Simulation summary

PET-OMATPES (a learned potential that was trained on r2SCAN), at its own relaxed structure and not DFT's gives Heusler Ni2NbGa a V/N of 13.2 A^3/atom.

r2SCAN+rVV10 gives Heusler Pd2ZrAl (Fm-3m) a cell parameter a of 6.404 Å. In experiments on it, a = 6.394 Å (polycrystal, powder X-ray diffraction).

BLYP gives rock-salt barium sulphide a C33 of 78.7 GPa, a C44 of 19.4 GPa and a C66 of 19.4 GPa.

vdW-DF-cx predicts that tetragonal potassium copper trifluoride (I4/mcm) has a cell parameter a of 5.688 Å and a cell parameter along the c axis of 8.039 Å. Measurements on it find a = 5.855, c = 7.852 Å (tetragonal distorted perovskite, X-ray diffraction).

LAK gives monoclinic potassium triborate (P21/c) a cell parameter a of 9.246 Å, a unit-cell edge length b of 6.640 Å, a cell parameter along the c axis of 21.072 Å and a β of 94.65 deg.

DFT (PBE) gives α-beryllium chloride (Ibam) a V/N of 29.8 A^3/atom. When it is measured, the volume is 22.58 Å³/atom (diffraction).

HSE06 hybrid DFT predicts that TaCl5 (C2/m) has a calculated smallest direct gap of 4.15 eV.

HSEsol gives anti-NiAs-type chromium monohydride (remark: in its own antiferromagnetic order) a net magnetic moment μ of 0.00 Bohr magnetons per atom.